DFT results

1. C3GaNb4 (P6_3/mmc): r²SCAN calculated density 7.69 g/cc, E_hull (compound itself excluded from the hull) -14 meV atom⁻¹, cohesive energy E_c 7.09 eV per atom, electronic density of states at the Fermi level N(E_F) 0.28 per eV per atom
2. B3LaMnSi (I4/mmm): r²SCAN shear modulus 99 GPa, Young's modulus (Y) 233 GPa
3. Y2ScNi2Bi5 (P-4m2): r2SCAN+rVV10 V/N 25 Å^3/atom
4. AlCa3O12TbTi3 (Ibca), (100)-oriented surface: r²SCAN surface energy σ 1.3 J m⁻²
5. Hf2Ag3B3 (C2/c): r²SCAN formation energy -0.6 eV per atom
6. F11K3Li2Ti2 (P4mm): r2SCAN+U (remark: the magnetic order is undecided) magnetic moment 0.0 Bohr magnetons per atom
7. Mn4PtRh3 (I4/mmm), (101)-oriented surface: r²SCAN surface energy σ 2.0 J m⁻²
8. CoCuO2 (Pca2_1): r2SCAN+U V/N 14 Å^3/atom [expt.: CoCuO2 (R-3m): volume 10.05 Å³/atom (diffraction)]
9. Ga5Ge2 (P4/mmm): r²SCAN calculated E_gap 0.0 eV
10. Co3Si5 (I4/m), (210)-oriented surface: r²SCAN work function Φ 5.0 eV
11. Cu7O3 (P4/mmm): r²SCAN calculated density 5.97 g/cc, E_hull (compound itself excluded from the hull) 299 meV atom⁻¹, cohesive energy E_c 3.74 eV per atom, electronic density of states at the Fermi level N(E_F) 0.18 per eV per atom
12. FNbO3Sn (P2_1/c), (100)-oriented surface: r²SCAN ionization energy 6.5 eV
13. AlPO4 (I41): r²SCAN calculated smallest valence-to-conduction band separation at the same k-point 5.80 eV
14. LuSc3Mo2N6 (C222): r²SCAN calculated density 7.28 g/cc, E_hull (compound itself excluded from the hull) 47 meV atom⁻¹, cohesive energy E_c 6.29 eV per atom
15. CrGeTm (Cmcm): r²SCAN calculated density 8.39 g/cc, E_hull (compound itself excluded from the hull) 50 meV atom⁻¹, electronic density of states at the Fermi level N(E_F) 0.21 per eV per atom
16. IrSiTe (P2/m), no spin: r2SCAN+rVV10 V/N 20 Å^3/atom
17. N4TiZr2 (Cmc2_1): r²SCAN calculated density 5.99 g/cc, cohesive energy E_c 6.76 eV per atom, electronic density of states at the Fermi level N(E_F) 0.019 per eV per atom
18. Co2InNi3 (P3m1): r²SCAN calculated density 8.89 g/cc, E_hull (compound itself excluded from the hull) 96 meV atom⁻¹, cohesive energy E_c 4.30 eV per atom, electronic density of states at the Fermi level N(E_F) 0.68 per eV per atom
19. Nd2CoMnO6 (P21/c): r2SCAN+U V/N 12 Å^3/atom
20. Cr6Pt (P4/mmm): r²SCAN largest atom-resolved magnetic moment 3.31 μB, spontaneous magnetization 0.07 T, magnitude of the spin polarisation of the Fermi-level density of states 6 %
21. FeGeScSe5 (Cm): r2SCAN+rVV10 largest atom-resolved magnetic moment 3.46 μB, spontaneous magnetization 0.00 T, lowest energy among non-FM spin configurations, referenced to FM -234 meV per magnetic atom
22. Fe3Sb2 (P-3m1): r2SCAN+rVV10 calculated density 7.26 g/cc, E_hull (compound itself excluded from the hull) 50 meV atom⁻¹, cohesive energy E_c 4.02 eV per atom
23. MoP2S2 (P3m1): HSE calculated E_gap 1.1 eV
24. O2Zr (I4/m): r²SCAN compression modulus 113 GPa [expt.: O2Zr (phase not stated): bulk modulus 212 GPa]